Computed values

Formula	Space group	System	Method	Remark	Result	lab value
tetragonal Al1 Ni1 Ru1 Ta1	P4mm, tetragonal	-	DFT (PBEsol)	-	density of states within about 0.2 eV of the Fermi level 0.840 states/eV per atom; mean Fermi velocity 3.415 10⁵ m/s; shear modulus (Hill average) 63.03 GPa; Young's modulus (Hill average) 171.9 GPa; elastic constant C11 274.2 GPa; elastic constant C12 148.3 GPa	-
tetragonal Nb2 W3	I4/mmm, tetragonal	-	DFT (PBEsol)	-	bulk modulus 261 GPa	-
PbFCl-type lanthanum fluorosulfide	-	-	PBE0@PBE	-	calculated smallest direct gap 3.165 eV	optical gap 3.0 eV (tetragonal, PbFCl type, diffuse reflectance)
cubic Na3SbSe4	I-43m	+0.5% biaxial strain in the (001) plane	HSE06@PBE	-	calculated band gap 2.00 eV	-
zinc-blende ZnSe	-	+2% biaxial strain in the (001) plane, other dimensions held	MACE-MPA-0 (machine-learned potential)	-	energy relative to the unstrained cell 7.017 meV/atom; mean in-plane stress, positive in tension 2.251 GPa	-
tetragonal LaPt2B2C (lanthanum platinum borocarbide)	I4/mmm, tetragonal	-	WC	doubtful: it includes the strain energy of another functional's geometry	formation energy -0.66 eV per atom	-
zinc-blende InP	F-43m	-1.5% biaxial strain in the (001) plane	GFN1-xTB (tight binding)	-	energy relative to the unstrained cell 2.959 meV/atom; mean in-plane stress, positive in tension -1.205 GPa	-
epsilon-iron monosilicide	-	at 16 GPa	DFT (PBEsol)	without LO-TO splitting	highest zone-center phonon frequency 525 cm⁻¹	FeSi (cubic B20, P213) at ambient pressure: highest zone-centre phonon 454 cm⁻¹ (single crystal, 4 K, far-infrared reflectivity)
γ-MoC	P-6m2	-	r2SCAN meta-GGA	-	resistivity times mean free path, ρλ (in the basal plane) 15.83 10⁻¹⁶ Ω m²; resistivity times mean free path, ρλ (along c) 20.27 10⁻¹⁶ Ω m²	-
tetragonal Ca1 O2 Zn1	I4_1/amd, tetragonal	-	r2SCAN meta-GGA	-	formation energy -2.37 eV per atom	-
2H-SiC	P63mc	+1% biaxial strain in the (10-10) plane	PBEsol on HSE06 bands + spin-orbit coupling	-	electron mobility at 300 K (mean over directions) 1578 cm²/(V s); electron mobility at 300 K (in the strained plane, on average) 1728 cm²/(V s); electron mobility at 300 K (normal to the strained plane) 1280 cm²/(V s); hole mobility at 300 K (mean over directions) 287.2 cm²/(V s); hole mobility at 300 K (in the strained plane, on average) 158.2 cm²/(V s); hole mobility at 300 K (normal to the strained plane) 545.1 cm²/(V s)	unstrained SiC (4-layer polytype, P63mc): electron mobility 900 cm²/(V s) (300 K, handbook's upper value for pure samples); unstrained SiC (4H): hole mobility 120 cm²/(V s) (300 K, bulk)
3R-copper gallium oxide	-	-	r2SCANh	-	calculated band gap 2.12 eV	band gap 2.55 eV (powder, optical absorption)
tetragonal Si5 Sn1	I-4m2, tetragonal	-1.5% biaxial strain in the (001) plane	B3LYP	-	calculated smallest direct gap 1.656 eV	-
beta-cristobalite silica	I-42d, tetragonal	-2% uniaxial strain along [001]	DFT (PBEsol)	-	mean transverse strain 0.619 %	-
C15 yttrium dialuminide	-	-	DFT-LDA	-	volume 19.3 Å³ per atom	-
tetragonal OsO2 (osmium dioxide)	P4_2/mnm, tetragonal	+1% biaxial strain in the (001) plane	DFT (PBEsol)	-	volume 10.7 Å³ per atom	unstrained OsO2 (P42/mnm): volume 10.75 Å³/atom (diffraction)